Simulation summary

## hexagonal silver oxide, -1% uniaxial strain along [11-20]
DFT (PBE) results
density of states at the Fermi level: 0.702 states/eV per atom
mean Fermi velocity: 3.471 10⁵ m/s
energy relative to the unstrained cell: 0.259 meV/atom
uniaxial stress, positive in tension: -0.453 GPa

## intermetallic CaCu5 in P6/mmm, on the lattice of YCu5
DFT (PBEsol) results
density of states at the Fermi level: 0.425 states/eV per atom

## cobalt in Fm-3m
DFT-LDA results
density of states at the Fermi level: 1.139 states/eV per atom
mean Fermi velocity: 3.825 10⁵ m/s
spin polarisation near the Fermi level: -74.09 %
shear modulus (Hill average): 128.0 GPa
Young's modulus (Hill average): 330.0 GPa
elastic constant C11: 363.5 GPa
observed: Young's modulus = 199.7 GPa (β (fcc), 298 K), C11 = 225 GPa (298 K); Co (P63/mmc): shear modulus = 78 GPa

## ErNbC2 (erbium niobium carbide) in R-3m
PBE+U results
density of states at the Fermi level: 0.163 states/eV per atom
mean Fermi velocity: 5.222 10⁵ m/s
spin polarisation near the Fermi level: -1.61 %
largest spin moment on one atom: 2.983 μB

## rock-salt LuSe in Fm-3m
DFT (PBEsol) results
density of states at the Fermi level: 0.478 states/eV per atom
mean Fermi velocity: 8.679 10⁵ m/s

## Mn2PI in P3m1
DFT (r2SCAN) results
density of states at the Fermi level: 0.215 states/eV per atom
mean Fermi velocity: 1.901 10⁵ m/s
largest spin moment on one atom: 4.078 μB

## Cs2AuSbCl6 in P4/mmm, at 3 GPa
DFT (PBEsol) results
remark: doubtful
density of states at the Fermi level: 0.133 states/eV per atom

## SrHfBi2Sb4 (strontium hafnium bismuth antimonide) in P4/mmm
DFT (PBEsol) results
remark: doubtful: the k-mesh, or the interpolation on it, may be too coarse
density of states at the Fermi level: 0.722 states/eV per atom